First-principles data

* Tl2ZnBr4 (space group P42/nnm): r2SCAN+rVV10 calculated smallest direct band-gap energy E_g,dir 2.84 eV
* Cs2KInBr6 (space group Fm-3m, No. 225): r2SCAN+rVV10 calculated smallest direct band-gap energy E_g,dir 3.11 eV
* Cs2CuRhBr6 (space group Fm-3m, No. 225): DFT-HSE06 calculated smallest direct band-gap energy E_g,dir 1.45 eV
* CsRbHfF6 (space group Cc): DFT-HSE06 calculated smallest direct band-gap energy E_g,dir 8.75 eV
* K3Pd4F13 (space group I4/mmm, No. 139): DFT-HSE06 calculated smallest direct band-gap energy E_g,dir 2.48 eV
* CaMg2N2 (space group P-3m1, No. 164): DFT-HSE06 calculated smallest direct band-gap energy E_g,dir 3.28 eV, mass per unit volume 2.97 g/cm^3, decomposition energy ΔE_d (compound minus competing phases) -46 meV atom⁻¹ [experiment: band gap 3.2 eV (trigonal P-3m1, powder, 300 K, diffuse reflectance)]
* Hf3Ta2O11 (space group P21/c): DFT-HSE06 calculated smallest direct band-gap energy E_g,dir 4.84 eV, mass per unit volume 10.73 g/cm^3, decomposition energy ΔE_d (compound minus competing phases) 25 meV atom⁻¹
* Lu2CdSe4 (space group Fd-3m, No. 227): DFT-HSE06 calculated smallest direct band-gap energy E_g,dir 1.51 eV